Calculated properties

* SiClF3 in P21: vdW-DF2 mean atomic volume 19 Å³ per atom
* SrMgVN3 in P21: r2SCAN meta-GGA mean atomic volume 14 Å³ per atom
* TlScS2 in P63/mmc: r2SCAN meta-GGA mean atomic volume 23 Å³ per atom
* Ta3Mo2C4 in P-3m1, no spin: r2SCAN meta-GGA mean atomic volume 12 Å³ per atom
* ScFe4Si2 in Pnnm, no spin: r2SCAN meta-GGA mean atomic volume 12 Å³ per atom
* LiYb2ZnSnSb in P3m1, no spin: r2SCAN meta-GGA mean atomic volume 23 Å³ per atom
* CsLu2BiO6 in C2/m: r2SCAN meta-GGA mean atomic volume 21 Å³ per atom
* Li2CrVO4 in P4122: r2SCAN meta-GGA mean atomic volume 9 Å³ per atom
* RbLuAgTe4 in P4/nmm: r2SCAN+rVV10 mean atomic volume 30 Å³ per atom
* Na2CaPbO4 in P2/c: r2SCAN meta-GGA mean atomic volume 13 Å³ per atom
* NaLiSiS3 in Pna21: r2SCAN+rVV10 mean atomic volume 21 Å³ per atom
* VCrB3 in Cmcm, no spin: r2SCAN meta-GGA mean atomic volume 8 Å³ per atom
* Mn2ScWO6 in P1: r2SCAN+U mean atomic volume 12 Å³ per atom
* Na2CdSnSe4 in Pmn21: r2SCAN+rVV10 mean atomic volume 30 Å³ per atom
* cubic perovskite SrIrO3 in Pm-3m: r2SCAN meta-GGA mean atomic volume 12 Å³ per atom
* KFeO2 in R-3m: r2SCAN+U mean atomic volume 13 Å³ per atom; vs experiment: KFeO2 (Pbca): volume = 15.55 Å³/atom (diffraction)
* BaZn5 in Cmcm: r2SCAN meta-GGA mean atomic volume 20 Å³ per atom
* KLiMgSi in F-43m: r2SCAN meta-GGA mean atomic volume 21 Å³ per atom
* BaAu4Ge4 in I4/m, no spin: r2SCAN meta-GGA mean atomic volume 23 Å³ per atom
* Ba2N in R-3m: vdW-DF3-opt2 mean atomic volume 34 Å³ per atom
* PdReCl6 in P-1: r2SCAN+rVV10 mean atomic volume 22 Å³ per atom
* RbNa3SiO4 in C2/c: r2SCAN meta-GGA mean atomic volume 14 Å³ per atom
* Sr2Mn2NiSb4 in P4mm: DFT (PBE) mean atomic volume 25 Å³ per atom
* AgCuIn2S4 in I-4: HSE06 hybrid DFT mean atomic volume 23 Å³ per atom